Computed values

When La2PbS4 (#122) ((110) plane strained biaxially by -2.4%, remaining dimensions unchanged) is calculated with PBE0@PBE, the computed smallest direct gap is 3.928 eV. We ran GW (G0W0@PBE) on HfPtS4 (#10) and found that its computed smallest direct gap is 1.511 eV. When MgO (Fm-3m) (-1.2% biaxial strain in the (001) plane) is calculated with GW (G0W0@PBEsol), the computed smallest direct gap is 7.071 eV. In the lab, unstrained MgO (magnesia, Fm-3m) shows a band gap of 7.8 eV. We ran HSE06@PBE on Pb2SbNbO6 (Amm2) (-1.2% biaxial strain in the (001) plane) and found that its computed smallest direct gap is 0.965 eV. When rhombohedral barium titanate ([0001]–[11-20] shear strain: +4.5%) is calculated with PBEsol0, the computed smallest direct gap is 4.997 eV. In experiments on unstrained BaTiO3 (P4mm), the smallest direct gap is 3.05 eV (298 K, optical absorption). When wurtzite aluminum antimonide (#186) is calculated with GW (G0W0@PBEsol), the computed smallest direct gap is 1.609 eV. In experiments on AlSb (F-43m), the smallest direct gap is 2.22 eV. When Li3AuO3 (#136) is calculated with HSE06 hybrid DFT, the computed smallest direct gap is 3.716 eV. When m-hafnium oxide (under biaxial strain of +1.2% in the (001) plane) is calculated with r2SCAN+rVV10, the computed smallest direct gap is 4.602 eV. Experiment gives unstrained HfO2 (monoclinic, P21/c) a smallest direct gap of 5.61 eV (powder, 300 K, diffuse reflectance).